## ZnCdSb2P2 (space group Pm, no. 6), 2 + 2 superlattice
LDA results
density of states within about 0.4 eV of the Fermi level: 0.329 states/eV per atom

## CsBaSb (space group P4/nmm, no. 129)
mBJ results
remark: doubtful
hole mass (harmonic mean over directions): 1.257 m_e

## Hf2ZrTiC2Si2 (space group Pm, no. 6), 1 + 1 superlattice
PBEsol results
density of states within about 0.4 eV of the Fermi level: 0.359 states/eV per atom

## BeGa2Te4 (space group I-4, no. 82)
PET-OMat-S+D3(BJ) (machine-learned potential) results
bulk modulus: 39 GPa

## FeCo2Ni2 (space group P4/m, no. 83), 1 + 1 superlattice
r2SCAN results
magnetic moment: 1.5 μB per atom

## Ba2PtCuBi2 (space group P-6m2, no. 187)
rSCAN results
density of states within about 0.4 eV of the Fermi level: 0.468 states/eV per atom

## ZrGe2 (space group Fddd)
r2SCAN results
density of states within about 0.4 eV of the Fermi level: 0.331 states/eV per atom

## β-Ti3Au (space group Pm-3n)
PBEsol results
formation energy: -0.4 eV per atom

## CuAl2-type Ta2Ni
PBEsol results
volume: 15 Å³ per atom
experiment: volume 15.69 Å³/atom (diffraction)

## Ru3As2 (space group P-3m1)
PET-OMAD-S (machine-learned potential) results
volume: 15 Å³ per atom

## MoWPt4Co2 (space group C2/m, no. 12), 2 + 2 superlattice
PBEsol+DMFT results
largest lasting moment of a d shell in the paramagnet: 0.504 μB
largest instantaneous moment of a d shell: 1.791 μB
mass enhancement of the quasiparticles: 1.420

## HfGaSn2 (space group I4/mmm, no. 139)
OFR2 results
remark: doubtful: it includes the strain energy of another functional's geometry
formation energy: -0.1 eV per atom